First-principles data

When Rb2MgI4 in I4/mmm is calculated with TASK, the hole mass (harmonic mean over directions) is 1.730 m_e.
When trigonal TiTa3C2P2 in P3m1, #156 is calculated with hybrid DFT (HSE06), the formation energy is -1.01 eV/atom.
We ran DFT-PBEsol on tetragonal Co4Si in I4/m, #87 and found that its net magnetic moment is 0.85 μB/atom.
When hexagonal Ba2Zn2SiGe in P-6m2, #187 is calculated with HSEsol, the calculated band gap is 0.00 eV.
We ran PET-MAD-S 1.6 (machine-learned potential) on monoclinic Sn3Ge in C2/m, #12 and found that its volume is 32.3 Å³/atom.
When rhombohedral Ba2LaTaO6 in R-3, #148 (-2.4% biaxial strain in the (10-10) plane) is calculated with MACE-MPA-0 (machine-learned potential), the volume is 16.2 Å³/atom.
We ran PET-OMAD-S (machine-learned potential) on tetragonal LaMo2Ga2C in P4/mmm, #123 and found that its volume is 16.7 Å³/atom.
When tetragonal Y6Co4NiPd in I4/mmm, #139 (-1.2% uniaxial strain along [100]) is calculated with DFT-PBEsol, the density of states within about 0.4 eV of the Fermi level is 0.619 states/eV per atom, the spin polarisation near the Fermi level is -5.17 %, the largest spin moment on one atom is 0.671 μB, the energy relative to the unstrained cell is 0.959 meV/atom and the uniaxial stress, positive in tension is -1.134 GPa.
We ran WC on tetragonal Mg4HgSeTe4 in I-4, #82 and found that its mean electron effective mass is 0.15 m_e.
Experimentally, unstrained CoSi2 (Fm-3m) has a volume of 12.87 Å³/atom (diffraction). We ran LAK on CaF2-type CoSi2 (-2% uniaxial strain along [111]) and found that its volume is 12.6 Å³/atom.
When rhombohedral YSc2AlN4 in R-3m, #166 (-0.8% biaxial strain in the (10-10) plane) is calculated with DFT (r2SCAN), the volume is 11.3 Å³/atom.
We ran rev-vdW-DF2 on orthorhombic BaAu2SnTe4 in I222, #23 and found that its lowest optical phonon at the zone centre (negative if imaginary) is 17.60 cm⁻¹.
When ZnSe (F-43m) is measured, a = 5.65 Å (zinc blende) and the density is 5.265 g/cm³ (CVD). We ran DFT (r2SCAN) on ZnSe and found that its lattice constant a is 5.665 Å, its density is 5.275 g/cm³, its mean distance to the nearest neighbour is 2.453 Å, its shortest distance from Se to its first shell of neighbours is 2.453 Å and its longest distance from Se to its first shell of neighbours is 2.453 Å.
We ran DFT (r2SCAN) on Cu3Au-type Mn3Ge (-2% biaxial strain in the (001) plane) and found that its density is 7.455 g/cm³, its mean distance to the nearest neighbour is 2.622 Å, its shortest distance from Ge to its first shell of neighbours is 2.622 Å, its longest distance from Ge to its first shell of neighbours is 2.672 Å and its strain normal to the (001) plane is 1.739 %.
When tetragonal RhPdZnAl in P4mm, #99 (at 3 GPa) is calculated with N12, the volume is 13.4 Å³/atom.
When orthorhombic K4Na2Li2Te3Se in Fmm2, #42 is calculated with DFT (r2SCAN), the formation energy is -1.24 eV/atom.